Experiment gives TiO2 (rutile, P42/mnm) a mean surface energy of 2.2 J/m² (calorimetry).
Task: estimate the LDA result for the (100) surface of TiO2(B) [C2/m] (11.5 Å film).
Answer: E_surf 1.0 J/m²

Q: What does r2SCAN+D4 give for hexagonal Na3I2Br [P-6m2]?
A: The harmonic average of the effective mass of holes over crystal directions is 0.883 m₀.

Task: estimate the PBE+D3(BJ) result for As incorporated on the S sublattice (next to 3 Mo) in hexagonal TiMoS4 [P-6m2] (1-in-16 replacement).
Answer: electronic DOS in a window of about ±0.4 eV centered on the Fermi energy 0.402 states/eV per atom

Task: estimate the AM05 result for Br incorporated on the Se sublattice (site 1 of 5) in monoclinic ordered In0.75Ga0.25Se0.625S0.375 [Pm] (doped with 20% bromine) (remark: doubtful).
Answer: net spin magnetic moment per cell 0.459 Bohr magnetons and highest spin moment of any atom 0.034 Bohr magnetons

Task: estimate the PBE result for the (100) surface plane of tetragonal CeCo2Si2 [I4/mmm] (d_slab = 3.9 Å) (remark: doubtful).
Answer: electronic DOS in a window of about ±0.2 eV centered on the Fermi energy 0.533 states/eV per atom

Q: What does SevenNet-l3i5 (machine-learned potential) give for B incorporated on the C sublattice (site 4 of 5) in rhombohedral ordered Sn0.2Si0.8C [R3m] (1-in-15 replacement)?
A: The substitution energy E_sub is 1.3 eV.

Task: estimate the PBEsol+D3(BJ) result for the (110) surface of thortveitite-type Cd2As2O7 [C2/m] (16.4 Å film).
Answer: calculated band gap 1.8 eV

Task: estimate the PBEsol result for the (010) surface plane of orthorhombic TiW3 [Cmmm] (d_slab = 6.7 Å).
Answer: workfunction 4.9 eV

Q: What does PBE+D3(BJ) give for a neutral S vacancy (site 3 of 5) in trigonal Mg3Zn3S5Se [P3m1] (supercell size: 36 atoms)?
A: The calculated largest energy gap near the Fermi level is 1.627 eV and the calculated energy of the lowest unoccupied state relative to the highest occupied state is 1.627 eV.

Task: estimate the r²SCAN result for a neutral P vacancy in zinc-blende AlP (54-atom supercell, Al-rich conditions) (remark: doubtful: it includes the strain energy of another functional's geometry).
Answer: E_form 3.2 eV

Q: What does PBE give for the (110) surface plane of orthorhombic TiSnS4 [Imma] (d_slab = 5.1 Å)?
A: The mean nearest-neighbour distance is 2.366 Å, the height difference between the highest and lowest nuclei in the film is 3.385 Å and the shortest interatomic distance is 2.269 Å.

Q: What does HSE06 give for a sheet of WMo2S4TeSe (remark: doubtful: it includes the strain energy of another functional's geometry)?
A: The mixing energy relative to isostructural WMo2S4Se2 and WMo2S4Te2 sheets is 7.416 meV per atom.

In the lab, TiNi3 (P63/mmc) shows a volume of 11.67 Å³/atom (diffraction).
Task: estimate the MACE-MPA-0 (machine-learned potential) result for L12 TiNi3 [Pm-3m].
Answer: volume 12 Å^3/atom

Task: estimate the optB86b-vdW result for the (001) surface plane of delta′-Ti2N (d_slab = 6.6 Å).
Answer: workfunction 3.7 eV

Q: What does PBEsol give for the (110) surface plane of orthorhombic AgCuAl2 [Pmmm] (d_slab = 8.2 Å)?
A: The workfunction is 4.5 eV.

Task: estimate the PBEsol result for the (110) surface plane of L10 MnGa [P4/mmm] (d_slab = 11.5 Å).
Answer: electronic DOS in a window of about ±0.2 eV centered on the Fermi energy 0.642 states/eV per atom, spin polarisation near the Fermi level -26.16 % and highest spin moment of any atom 3.463 Bohr magnetons